Simulation summary

crystal & space group & case & lab value & method & remark & result \\
\hline
tetragonal zirconium(IV) oxide & - & (001) in-plane biaxial strain of +2.4% & - & DFT-PBEsol & - & strain perpendicular to the (001) plane -0.887 % \\
BiBr (bismuth(I) bromide) & C2/m & lattice parameters set to BiI values & - & DFT (LDA) & doubtful: the gap is so narrow that the bands may be inverted & harmonic mean of the directional hole effective masses 0.270 m₀ \\
cubic GeTe & Fm-3m & - & volume = 27.27 Å³/atom (diffraction) & PW91 & - & mean atomic volume 27.3 Å³/atom \\
In$_2$Cd$_3$SnO$_8$ & Cm & - & - & DFT-r2SCAN & - & calculated E$_g$ (direct) 0.781 eV \\
HfMoWTiO$_8$ & Pm & - & - & DFT-PBE & - & magnetic moment per atom 0.16 Bohr magnetons per atom \\
CoBC & P$\bar{6}$m2 & P = 6 GPa & - & SCAN & - & magnetic moment per atom 0.62 Bohr magnetons per atom \\
LuTiNi11 & Imm2 & - & - & DFT-PBE & - & maximum local spin moment 0.200 μ_B \\
Mn$_3$InC & Pm$\bar{3}$m & - & - & MACE-MPA-0 (machine-learned potential) & - & G$_{Hill}$ 81.26 GPa; Hill Young's modulus E$_H$ 204.5 GPa; c$_{11}$ 246.1 GPa; c$_{12}$ 88.53 GPa; c$_{44}$ 82.96 GPa; Hill-averaged Poisson ratio 0.258 \\
NbSeTe & P$\bar{6}$m2 & - & - & rev-vdW-DF2 & - & mean atomic volume 24.9 Å³/atom \\
Fe$_5$Co$_3$Mn$_2$ & P4/mmm & - & - & DFT-PBEsol & - & magnetic moment per atom 1.95 Bohr magnetons per atom \\
Ru$_4$Rh$_2$CoNiAl$_8$ & Cmmm & - & - & DFT-r2SCAN & - & calculated electronic band gap 0.00 eV \\
Au$_3$Ge & Fm$\bar{3}$m & lattice parameters set to Au$_3$Cd values & - & DFT-r2SCAN & - & average nearest-neighbor distance ⟨d$_{NN}$⟩ 2.872 Å; mean bond length between the Ge site and its 8 nearest neighbours 2.872 Å \\
TaReB & Fmmm & - & - & MACE-MPA-0 (machine-learned potential) & - & mean atomic volume 12.4 Å³/atom \\
TaNb$_2$N$_3$ & C2/m & P = 5 GPa & - & PET-OMat-S (machine-learned potential) & - & mean atomic volume 10.9 Å³/atom \\
In$_2$SeS & - & nanosheet & - & DFT-PBE & doubtful & IP 6.25 eV \\
PdPtNi$_2$ & Pmm2 & lattice parameters set to FePtNi$_2$ values & - & DFT-PBEsol & - & magnetic moment per atom 0.51 Bohr magnetons per atom \\
BaMnAsBi & I4/mmm & - & - & vdW-DF-C09 & - & magnetic moment per atom 0.00 Bohr magnetons per atom \\
cubic strontium zirconium trioxide & - & - & SrZrO3 (Pnma): volume = 13.79 Å³/atom (diffraction) & vdW-DF-C09 & - & mean atomic volume 14.2 Å³/atom \\
CdSn$_3$O$_4$ & Pmm2 & - & - & PBE+D3(BJ) & doubtful & density of states N(E) averaged over approximately E$_F$ ± 0.2 eV 0.086 states/eV per atom \\
Sc$_2$PtGa & Fm$\bar{3}$m & - & - & PET-OMAD-S (machine-learned potential) & - & mean atomic volume 17.7 Å³/atom \\
KCu$_2$NbSe$_4$ & Ama2 & P = 2 GPa & KCu2NbSe4 (Ama2) at ambient pressure: volume = 25.42 Å³/atom (diffraction) & DFT-PBE & - & mean atomic volume 24.8 Å³/atom \\
Sc$_3$GaN$_4$ & C2/m & - & - & revPBE & - & harmonic mean of the directional hole effective masses 0.474 m₀ \\
MoReS$_4$ & - & nanosheet, biaxially strained in plane by -0.8% & - & DFT-PBE & - & density of states N(E) averaged over approximately E$_F$ ± 0.2 eV 0.519 states/eV per atom; energy difference ΔE with respect to the unstrained lattice 1.103 meV/atom; mean in-plane stress (σ$_{xx}$ + σ$_{yy}$)/2 (negative in compression) -0.878 N/m \\
IrAl & Pm$\bar{3}$m & lattice parameters set to CoAl values & - & DFT-PBE & - & density of states N(E) averaged over approximately E$_F$ ± 0.2 eV 0.174 states/eV per atom; average band velocity magnitude at E$_F$ 5.755 10⁵ m/s; orientationally averaged unscreened plasma frequency 4.446 eV; ⟨ρλ⟩ (orientational average) 23.36 10⁻¹⁶ Ω m² \\